DFT results

Task: estimate the r2SCAN+D3(BJ) result for trigonal W4S3Se5 in P3m1 (+2.25% [0001] uniaxial strain, lateral dimensions fixed).
Answer: orientationally averaged effective hole mass (harmonic average) 0.894 m0, strain energy per atom 1.313 meV atom⁻¹ and axial stress under uniaxial loading (tensile positive) 0.996 GPa

Task: estimate the LAK result for orthorhombic ZrHfSr2O6 in Pmm2 (in the Sr2HfTiO6 lattice).
Answer: calculated energy gap 4.44 eV

Task: estimate the PBE+D3(BJ) result for trigonal GeSSe in P-3m1.
Answer: minimum optical phonon frequency ω_min at the Γ point (imaginary modes negative) 28.74 cm^-1

Q: What does PET-OMat-S (machine-learned potential) give for tetragonal SnFe4Ti2C in P4/mmm (ε_biax = -3.6% in the (100) plane)?
A: The strain energy per atom is 34.01 meV atom⁻¹ and the average in-plane stress (tensile positive) is -14.09 GPa.

Q: What does PBE+D3 give for AgI-IV (ε_biax = -1.5% in the (001) plane)?
A: The minimum optical phonon frequency ω_min at the Γ point (imaginary modes negative) is 22.61 cm^-1.

Task: estimate the PBE+D3(BJ) result for orthorhombic Mo3WSe8 in Pmm2 (shear strain of +2.4% between the [100] and [010] directions).
Answer: orientationally averaged effective hole mass (harmonic average) 0.904 m0, strain energy per atom 0.803 meV atom⁻¹ and tangential stress 0.533 GPa

Q: What does DFT (LDA) give for tetragonal AlGaNi2 in P4/mmm (under biaxial strain of +2% in the (110) plane, other dimensions fixed)?
A: The DOS within ~0.2 eV of EF is 0.417 states/eV per atom, the mean carrier speed at the Fermi energy is 6.929 10⁵ m/s, the strain energy per atom is 11.52 meV atom⁻¹ and the average in-plane stress (tensile positive) is 7.508 GPa.

Task: estimate the RPBE result for alpha-ZrSi in Pnma.
Answer: DOS within ~0.4 eV of EF 0.331 states/eV per atom

Task: estimate the DFT (PBEsol) result for ThP in Pm-3m.
Answer: average volume per atom 21.6 Å3/atom
Experiment gives ThP (Fm-3m) a volume of 24.80 Å³/atom (diffraction).

Task: estimate the DFT (PBEsol) result for triclinic Al7P4As2Sb in P1 (in the Ga7P4As2Sb lattice).
Answer: average nearest-neighbor distance 2.387 Å and average distance from the Al site to its 4 nearest neighbors 2.425 Å

Task: estimate the GFN1-xTB (tight binding) result for TiSnPt2S8 in C2/m (remark: doubtful: it relaxed to a cell whose proportions differ from the given one's by over 8%).
Answer: orientationally averaged effective hole mass (harmonic average) 0.674 m0, Voigt–Reuss–Hill shear modulus 18.57 GPa and E_VRH 46.71 GPa

Q: What does hybrid DFT (HSE06) give for BiSb in R3m (remark: doubtful: the gap is so narrow that the bands may be crossed or inverted)?
A: The calculated smallest valence-to-conduction band gap at the same k-point is 0.521 eV.

Q: What does rVV10 give for orthorhombic SnGeS2 in Pmn2_1?
A: The calculated smallest valence-to-conduction band gap at the same k-point is 1.224 eV.

Task: estimate the LAK result for InN.
Answer: average volume per atom 16.2 Å3/atom
As measured, it has a volume of 15.39 Å³/atom (diffraction).

Q: What does TASK give for rhombohedral AlScO3 in R3c (ε_biax = +1.5% in the (0001) plane)?
A: The calculated energy gap is 5.68 eV.

Task: estimate the DFT (PBE) result for orthorhombic CrHoC2 in Cmcm.
Answer: average volume per atom 11.6 Å3/atom

Task: estimate the DFT (PBE) result for monoclinic PbSi4Ge5 in Cm.
Answer: calculated energy gap 0.00 eV

Q: What does DFT (PBEsol) give for cubic PbCa3 in Pm-3m (under biaxial strain of +2% in the (110) plane, other dimensions fixed)?
A: The calculated energy gap is 0.00 eV.

Q: What does PBE+D3(BJ) give for SiO2 in I-4?
A: The enthalpy of formation is -2.65 eV atom⁻¹.
When SiO2 (phase not stated) is measured, the formation enthalpy is -910.7 kJ/mol (298 K).

Q: What does DFT (PBE) give for hexagonal Hg5La in P6/mmm?
A: The DOS within ~0.2 eV of EF is 0.475 states/eV per atom.

Q: What does DFT (PBE) give for cubic AlB3P4 in P-43m (+1% [111] uniaxial strain)?
A: The calculated smallest valence-to-conduction band gap at the same k-point is 0.858 eV.

Q: What does optB86b-vdW give for monoclinic Pd3CoGeSi3 in Pm (under 8 GPa)?
A: The DOS within ~0.2 eV of EF is 0.278 states/eV per atom.

Q: What does DFT (PBEsol) give for monoclinic Sn2Pb2S3Se in Pm?
A: The enthalpy of formation is -0.49 eV atom⁻¹.

Q: What does GFN1-xTB (tight binding) give for orthorhombic Al4PAs3 in Amm2?
A: The bulk elastic modulus is 68 GPa.